Calculated properties

Formula, Space group, System, Functional, Remark, Mean atomic volume [Å³/atom], expt.
MgCu2GeTe4, I-42m, +3% biaxial strain in the (001) plane, PBEsol+D3(BJ), -, 27.3, -
sodalite-type Mg4P6N12S, -, -, Hartree-Fock, -, 12.3, volume = 12.37 Å³/atom (diffraction)
platinum silicide, C2/m, -, DFT-r2SCAN, -, 16.2, PtSi (Pnma): volume = 14.95 Å³/atom (diffraction)
Al3P2Sb, P3m1, -2.4% uniaxial strain along [11-20], TPSS, -, 23.2, -
MgCd4Se2Te3, I-4m2, -, MS-B86bl, -, 32.5, -
Ba2SrMn2O8, R-3m, -0.75% biaxial strain in the (0001) plane, HSE12, -, 14.9, -
HgZnTe2, R3m, -, LAK, -, 33.9, -
LuNi2Si2, I4/mmm, -2% uniaxial strain along [100], SOGGA, -, 13.9, -
NaLiScMnSe4, P2/m, -, DFT-HSE06, -, 21.4, -
V3Pd4, P6/mmm, -, DFT (LDA), -, 13.4, -
CuTiSn, P63mc, -, DFT-r2SCAN, -, 16.8, -
ScGaAl2N4, R3m, -, DFT-PBEsol, -, 11.6, -
Sn2TaSe4Te2, C2/m, -, DFT-PBEsol, -, 26.7, -
Hf3Pd, P4/mmm, -, DFT-r2SCAN, -, 19.9, -
W5Ta4, C2/m, -, DFT-PBEsol, -, 16.4, -
AgPS, Pnma, -2.4% biaxial strain in the (001) plane, DFT-r2SCAN, -, 20.3, -
NbRu3Co2, P-6m2, -, SevenNet-0 (machine-learned potential), -, 13.9, -
AgAuAlGaSe4, I-4, -, r2SCAN+rVV10, -, 24.2, -
CoWMo6, C2/m, -, DFT-PBEsol, not the ground state, 14.9, -
Hf2PtS5Se, P3m1, -1% uniaxial strain along [1-100], PET-MAD-S 1.6+D3(BJ) (machine-learned potential), -, 21.2, -
K3Br2Cl, Cmcm, -, DFT-PBEsol, -, 33.6, -
Nb6Cu3Ag, Amm2, -2.25% biaxial strain in the (010) plane, DFT-PBEsol, -, 15.4, -
L12 VCo3, -, -, DFT-PBEsol, -, 10.4, VCo3 (P6/mmm): volume = 11.21 Å³/atom (diffraction)
AgBi3S6, P-1, -1.6% uniaxial strain along [010], optPBE-vdW, -, 25.5, -
Cs2RbTlF4, P2/m, -, PET-MAD-S 1.6+D3(BJ) (machine-learned potential), -, 24.0, -
TiNbMoP3, R3, -, DFT-r2SCAN, -, 15.2, -
K2ScO6Cl, Fm-3m, -, DFT-HSE06, -, 11.0, -
BaBe2As2, I4/mmm, -, r2SCANh, -, 19.7, -
Rh2In3, P-3m1, at 8 GPa, HSE03, -, 18.1, -
CdMg3S2Te2, Pm, -, DFT-r2SCAN, -, 28.5, -
NbW2Mo9, Immm, -0.75% biaxial strain in the (010) plane, HISS, -, 15.4, -
Cu2NiSnO4, P2/m, -, DFT-HSE06, -, 12.2, -